Crystal  Space group  Case  Method  Remark  V/N [Å³ per atom]  observed
NbAl2  Cmmm  -  PET-OMat-S (machine-learned potential)  -  16.3  -
monoclinic Cu2SiS3  Cc  -  MACE-MPA-0 (machine-learned potential)  -  17.8  -
AuPO4 (gold(III) phosphate)  C2/c  -  LDA  -  13.5  -
Zn3In3As2PTe3  Cm  -  PBEsol  -  27.6  -
B2PSb  Pmc21  -  r²SCAN  -  14.6  -
CaGaH5  F-43m  -  r²SCAN  -  9.8  -
CoNi3  P4/mmm  -  SevenNet-0 (machine-learned potential)  -  10.9  -
MoF3 (molybdenum(III) fluoride)  R-3c  -  PBE0  not the ground state  14.9  volume = 14.10 Å³/atom (diffraction)
Pb3CdS2Se2  R3m  -4.5% uniaxial strain along [11-20]  HSE06  -  26.5  -
Zr2NbMoC3  R3m  -  SevenNet-l3i5 (machine-learned potential)  -  13.5  -
HfNb3  Fm-3m  -  OFR2  -  18.5  -
NbPt  P4/mmm  -  BEEF-vdW  -  16.5  -
ordered Hg0.75Zn0.25S  P-43m  -  PET-OMAD-S (machine-learned potential)  -  23.6  -
HfZr2Nb6Mo3  Cmmm  -  HSE06  -  18.4  -
Rb2AgInCl6 double perovskite  Fm-3m  -  r2SCAN+D3(BJ)  -  27.7  -
NaRb2TlCl6  R-3  -  SG4  -  29.5  -
MnP-type platinum monogermanide  -  -1.5% (100) biaxial strain  r²SCAN  -  16.2  unstrained PtGe (Pnma): volume = 16.14 Å³/atom (diffraction)
ordered Hf0.5Zr0.5Mn2  F-43m  -  HSE06  doubtful  18.2  -
Ta4Cu  Fmmm  -  EAM (force field)  doubtful: it relaxed to a cell whose proportions differ from the given one's by over 8%  17.1  -
Ti4MoWAl6  C2/m  -  HSE06  -  15.5  -
Al2GaP3  R3  -  PBEsol  -  20.4  -
ZnSn4Se5  I4  -  LDA  -  24.6  -
Al2In2AsBi3  Pmm2  -  r²SCAN  -  32.6  -
LaLuScCd3  I4/mmm  -  MACE-MPA-0 (machine-learned potential)  -  25.7  -